crystal  space group  case  experiment  functional  remark  result
LiCu2VS4  P222  -  -  HSE06  -  calculated smallest direct band-gap energy Eg,dir 2.24 eV
Si2O(O2)3  R-3m  -  -  r2SCAN  -  G 25 GPa; Young's modulus of elasticity 66 GPa
TiTa4Ge3  I4/mcm  -  -  r2SCAN  -  rms Fermi velocity 4.56 10⁵ m/s; ωp,a 2.43 eV; ħω_p,b 2.43 eV; Drude plasma frequency for E ∥ c 2.60 eV
LaNb7O19  P321  -  -  HSE06  -  calculated smallest direct band-gap energy Eg,dir 3.83 eV; calculated band gap with SOC 3.59 eV; crystal density 5.39 g/cm³; energy relative to competing phases 11 meV/atom
CsFeF6  Cmmm  wavelength: 193  -  HSE06  -  n(193 nm, HSE06) 1.85; birefringence at 193 nm from the HSE06 band structure 0.208
Sr7LaBi6Br2  Fm-3m  -  -  r²SCAN+rVV10  -  crystal density 6.03 g/cm³; E_coh per atom 3.55 eV atom⁻¹; DOS at the Fermi level 0.52 per eV per atom
Ag2CdNiO4  P2/c  -  -  r²SCAN+U  -  enthalpy of formation -0.71 eV atom⁻¹
CsZnInTe3  C2/c  (110) surface  -  r²SCAN+rVV10  -  surface energy σ 0.35 J/m^2
AgPtAuO4  P2/m  temperature: 300  -  HSE06  -  lattice thermal conductivity along the most conductive direction at 300 K from the Boltzmann transport equation with HSE06 104.98 W m-1 K-1; κL,avg (300 K, isotopically pure, BTE, HSE06) 54.03 W m-1 K-1; fractional four-phonon scattering rate Γ4/Γ_tot of heat-carrying phonons at 300 K from the HSE06 Boltzmann transport equation (BTE) 10.0 %; thermal-conductivity-weighted median phonon mean free path at 300 K from HSE06 BTE calculations 125.5 nm; 300 K lattice thermal conductivity (LTC) along a from the Peierls–Boltzmann equation using HSE06 34.14 W m-1 K-1; lattice thermal conductivity along the b axis at 300 K from the Boltzmann transport equation with HSE06 104.98 W m-1 K-1
Ag2ZnO2  C2/c  -  -  strained cells' levels (r²SCAN, without spin-orbit coupling)  -  deformation potential constant E1 for electrons 4.5 eV
HfTaCP  Pnnm  -  -  PBEsol  -  enthalpy of formation -1.04 eV atom⁻¹
LiTe3  Im-3m  -  -  r²SCAN+rVV10  -  current spin polarization (I_maj − I_min)/(I_maj + I_min) 0.00 %; rms Fermi velocity 13.03 10⁵ m/s; lowest intraband plasma frequency over all polarization directions 7.12 eV; bulk resistivity times mean free path, ρ0λ 13.2 10⁻¹⁶ Ω m²; ρλ along the best axis 13.2 10⁻¹⁶ Ω m²; ρλ figure of merit along the least favorable axis 13.2 10⁻¹⁶ Ω m²
Pt4SeS3  P2  -  -  r2SCAN  -  bulk modulus K 151 GPa
TlSbSe2  P21/c  -  -  r²SCAN+rVV10  -  enthalpy of formation -0.38 eV atom⁻¹
Mo4SiSe8  F-43m  -  -  r²SCAN+rVV10  -  crystal density 6.63 g/cm³; E_coh per atom 4.53 eV atom⁻¹
BaCu  P63/mmc  -  -  r²SCAN+rVV10  -  enthalpy of formation -0.02 eV atom⁻¹
NiGe2SiO7  P1  temperature: 300  -  Boltzmann equation in r²SCAN+U  without scattering by spins  average lattice thermal conductivity at 300 K from the Boltzmann transport equation with r2SCAN+U 11.12 W m-1 K-1; lattice thermal conductivity κl along the lowest-conductivity direction, calculated with r²SCAN+U at 300 K 10 W m-1 K-1; r2SCAN+U Boltzmann-transport phonon thermal conductivity anisotropy factor (highest/lowest direction) at T = 300 K 1.25
Sc3Os3Ge2B  Pnma  -  -  r2SCAN  -  atomic volume 15.6 Å³ per atom
AgCl  Pm-3m  -  -  r²SCAN+rVV10  -  magnetization M 0.00 μ_B/atom
LiHf3N4  Pm-3m  -  -  r²SCAN, from the optical spectrum  -  Drude plasma frequency 5.38 eV
Cu10HgZn4Ge5Te20  I-4  temperature: 300  -  Boltzmann equation in PET-MAD, on a structure that the potential relaxed and DFT didn't  -  Tr(κL)/3 at 300 K (BTE, ML interatomic potential) 3.69 W m-1 K-1; highest principal lattice thermal conductivity at 300 K from the Peierls–Boltzmann equation with a machine-learned force field 3.71 W m-1 K-1; smallest eigenvalue of κ_lat (ML potential, phonon BTE, T = 300 K) 3.64 W m-1 K-1; anisotropy factor κ_lat(max)/κ_lat(min) at T = 300 K from the BTE with MLIP force constants 1.02; average isotopically pure lattice thermal conductivity at 300 K (BTE, machine-learning potential) 3.73 W m-1 K-1; average phonon linewidth-to-frequency ratio at 300 K from the Boltzmann transport equation with a machine-learned interatomic potential 1.30 %
CsTl4Al5Ge5O20  P-4  -  -  HSE06  -  ε(0) 11.3
LiMoO3  R3c  -  -  r²SCAN, for the best-conducting or the mean polarisation  -  lowest plasmon energy ħω_p (highest-conductivity or averaged polarization) 2.23 eV
BaSe2  C2221  -  BaSe2 (C2/c): volume = 33.10 Å³/atom (diffraction)  r²SCAN+rVV10  -  atomic volume 33.0 Å³ per atom
Bi8SiF6  C2/c  (010) surface plane  -  r2SCAN  -  surface energy σ 0.12 J/m^2
α-GeTe  R3m  -  -  strained cells' levels (r²SCAN, without spin-orbit coupling)  -  valence-band deformation potential 3.7 eV
Cu3InS4  I-42m  -  -  r²SCAN+rVV10, from the optical spectrum  -  Drude plasma frequency 3.67 eV
Y11Fe12C18  I-43m  -  -  r2SCAN  the magnetic order is undecided  magnetization M 0.02 μ_B/atom
LaCrO3  Pnma  temperature: 600  -  r²SCAN+U  -  four-phonon contribution to the total scattering rate of heat-carrying phonons at 600 K (BTE, r2SCAN+U) 11.6 %; mean free path at which the normalized cumulative κph reaches 0.5 at 600 K in r²SCAN+U BTE calculations 19.3 nm
LuNiO3  Pnma  -  LuNiO3 (P21/c): volume = 10.31 Å³/atom (diffraction)  r2SCAN  -  atomic volume 10.2 Å³ per atom
MnFe2O5  C2/c  -  -  r²SCAN+U  -  magnetization M 0.00 μ_B/atom
CdSiSe2S  C2221  -  -  HSE06  -  calculated energy band gap 3.19 eV